Q: What does DFT-PBE give for Zr3Co6Ga2 (Im-3m)?
A: The largest single-site spin moment (m_max) is 0.000 Bohr magnetons.

Task: estimate the DFT-PBE result for CdCoO2 (Pmmm) (at 4.5 GPa).
Answer: largest single-site spin moment (m_max) 2.491 Bohr magnetons

Q: What does SCAN give for K3MoBr6 (Fm-3m)?
A: The largest single-site spin moment (m_max) is 2.469 Bohr magnetons.

Q: What does DFT (LDA) give for Cd3Pr (R-3m) (+2% biaxial strain in the (0001) plane, other dimensions held)?
A: The largest single-site spin moment (m_max) is 2.236 Bohr magnetons.

Q: What does WC give for gadolinium oxyselenide (Gd2O2Se) (P-3m1)?
A: The largest single-site spin moment (m_max) is 6.905 Bohr magnetons.

Task: estimate the DFT-PBE result for CrFe2BAs (Cmcm).
Answer: largest single-site spin moment (m_max) 2.050 Bohr magnetons

Task: estimate the DFT-r2SCAN result for NaRhVO4 (Pnma).
Answer: largest single-site spin moment (m_max) 1.250 Bohr magnetons

Task: estimate the PBE+U result for Li2MnSbO4 (Pmn21).
Answer: largest single-site spin moment (m_max) 4.510 Bohr magnetons

Q: What does PBEsol+U give for La2TiGaO6 (P4/mmm) (at 20 GPa)?
A: The largest single-site spin moment (m_max) is 0.433 Bohr magnetons.

Q: What does DFT-PBE give for CaCoTlIn3 (Pmma)?
A: The largest single-site spin moment (m_max) is 0.000 Bohr magnetons.

Task: estimate the DFT-r2SCAN result for Mn2Os2O9 (Fdd2).
Answer: largest single-site spin moment (m_max) 4.280 Bohr magnetons

Q: What does LAK give for spinel cadmium chromium sulfide (Fd-3m) (spins alternating (001) planes)?
A: The largest single-site spin moment (m_max) is 2.918 Bohr magnetons.
Measurements on CdCr2S4 (normal cubic spinel, Fd-3m) find an ordered moment of 3 μB (single crystal, for Cr, 2 K, SQUID magnetometry).

Task: estimate the PBE+U result for YV3B4O12 (R32).
Answer: largest single-site spin moment (m_max) 1.900 Bohr magnetons

Task: estimate the DFT-r2SCAN result for K4MnSi2O7 (P-1).
Answer: largest single-site spin moment (m_max) 4.460 Bohr magnetons

Q: What does DFT-PBE give for Lu3Mn9Ni2 (Immm)?
A: The largest single-site spin moment (m_max) is 2.840 Bohr magnetons.

Task: estimate the DFT-r2SCAN result for CsAgCrF6 (Imma).
Answer: largest single-site spin moment (m_max) 2.750 Bohr magnetons

Task: estimate the DFT-PBE result for Mn2Co2N (Cmmm) (+3% shear strain between [010] and [100]).
Answer: largest single-site spin moment (m_max) 2.450 Bohr magnetons

Task: estimate the RPBE result for Na2Mn2AsSb (P4mm) (-2.25% biaxial strain in the (001) plane).
Answer: largest single-site spin moment (m_max) 3.357 Bohr magnetons

Task: estimate the DFT-r2SCAN result for Rb2KNi3F9 (P4/mmm).
Answer: largest single-site spin moment (m_max) 1.790 Bohr magnetons

Task: estimate the DFT-PBEsol result for MnFe2Al (I4/mmm) (at 3 GPa).
Answer: largest single-site spin moment (m_max) 2.125 Bohr magnetons

Task: estimate the r2SCAN+rVV10 result for WVSeTe3 (P3m1).
Answer: largest single-site spin moment (m_max) 1.149 Bohr magnetons

Task: estimate the DFT-r2SCAN result for Cs4Mg3MnF12 (R-3m).
Answer: largest single-site spin moment (m_max) 4.640 Bohr magnetons

Task: estimate the PBE+U result for FeSeO3F (P2_1/c).
Answer: largest single-site spin moment (m_max) 4.330 Bohr magnetons

Task: estimate the rSCAN result for CdCoF4 (Cmmm) (spins ferromagnetic).
Answer: largest single-site spin moment (m_max) 2.761 Bohr magnetons